| Crystal | Space group | System | Functional | Remark | Result | experimental value |
|---|---|---|---|---|---|---|
| Si3NbC4 | Cmmm, orthorhombic | - | PBE | - | density of states within about 0.2 eV of the Fermi level 0.218 states/eV per atom | - |
| AlInN2 | Pm, monoclinic | Pm configuration, 56% heteroatomic pairs | PBEsol | doubtful: the cells may differ in a second way, such as a distortion that only some of them made, so their differences needn't come from the stated change | energy relative to the Pm order with 44% unlike pairs 0.108 meV/atom | - |
| GeSi5N8 | R-3m, rhombohedral | (0001)-plane biaxial strain: +1.5%, cell clamped out of plane | mBJ | - | calculated smallest direct gap 3.608 eV | - |
| Mo4S4SeTe3 | P3m1, trigonal | biaxial ε∥ = -0.5%, (0001) plane | rev-vdW-DF2 | - | strain normal to the (0001) plane 0.210 % | - |
| Ta2Nb3C5 | P-6m2, hexagonal | - | vdW-DF-cx | - | density of states within about 0.2 eV of the Fermi level 0.792 states/eV per atom | - |
| SnSi4C5 | P3m1, trigonal | -3% axial strain in the [1-100] direction | optB88-vdW | - | calculated band gap 0.38 eV | - |
| cubic SrTiO3 | Pm-3m | -1% uniaxial strain along [110] | PBE | - | energy relative to the unstrained cell 1.110 meV/atom; uniaxial stress, positive in tension -2.737 GPa | - |
| Hf2Nb2CrN5 | I4/mmm, tetragonal | biaxial ε∥ = -1.2%, (001) plane | PBEsol | - | density of states within about 0.2 eV of the Fermi level 0.414 states/eV per atom; spin polarisation near the Fermi level 15.88 %; largest spin moment on one atom 2.446 μB; energy relative to the unstrained cell 6.138 meV/atom; mean in-plane stress, positive in tension -7.804 GPa | - |
| MgCu2TiO4 | P-6m2 | - | MS2 | doubtful | magnetic moment 0.08 μB per atom | - |
| 2H-Ag | - | - | RPBE | - | density of states within about 0.2 eV of the Fermi level 0.298 states/eV per atom; mean Fermi velocity 13.16 10⁵ m/s | - |
| α-Sn | Fd-3m | -0.8% uniaxial strain along [001] | PET-OMAD-S (machine-learned potential) | without LO-TO splitting | highest zone-center phonon 185 cm⁻¹ | Sn (diamond cubic (alpha-Sn), Fd-3m): highest zone-centre phonon = 198 cm⁻¹ (film, 300 K, Raman spectroscopy) |
| Zn2MnSi | Fm-3m, cubic | at 12 gigapascals | PET-OMat-S (machine-learned potential) | - | volume 12.3 Å³ per atom | - |
| In2Ga2AlAs5 | R3m, rhombohedral | R3m configuration, 29% heteroatomic pairs | PBEsol | - | volume 24.8 Å³ per atom | - |
| ZrTiSeS3O2 | - | two-dimensional crystal, +4% in-plane biaxial strain | r2SCAN | doubtful | ionization energy 6.01 eV | - |
| In3Cu5O4 | Pm, monoclinic | - | PBEsol | - | volume 15.2 Å³ per atom | - |
| CsTlCl3 | Fm-3m, cubic | - | PBEsol | - | electron effective mass 0.26 electron masses | - |